crystal, symmetry, case, theory, remark, result, observed
Ba₂TiZrO₆, P4/mmm, +1% [100] uniaxial strain, PBEsol, -, electron effective mass 0.60 m_0, -
Ga₂O₃, R3̄, -2.4% [0001] uniaxial strain, PBE0@PBE, "doubtful: the k-points may have missed a band edge, or a crossing of bands", calculated electronic band gap 5.23 eV, unstrained Ga2O3 (C2/m): band gap = 4.9 eV (direct)
Pb₃CdTaP₄, P4̄3m, under 8 GPa pressure, PBEsol, -, "near-Fermi-level density of states (DOS, window half-width ≈ 0.2 eV) 0.530 states/eV per atom", -
O3-NaCoO₂, R3̄m, -, WC, -, calculated minimum direct band gap 0.996 eV, -
L12 AlPt₃, -, in the unit cell of FePt₃, LDA, -, "near-Fermi-level density of states (DOS, window half-width ≈ 0.2 eV) 0.616 states/eV per atom; mean Fermi velocity ⟨vF⟩ 4.020 10⁵ m/s", -
W₅Mo, Cmmm, -, EAM (force field), -, atomic volume 15.8 A^3/atom, -
Bi2ScAlO6, R3, -, PBEsol, -, ΔHf -2.33 eV atom⁻¹, -
tetragonal BaTiO₃, P4mm, +2.4% [110] uniaxial strain, PBEsol, -, atomic volume 12.9 A^3/atom, unstrained BaTiO3 (P4mm): volume = 12.86 Å³/atom (diffraction)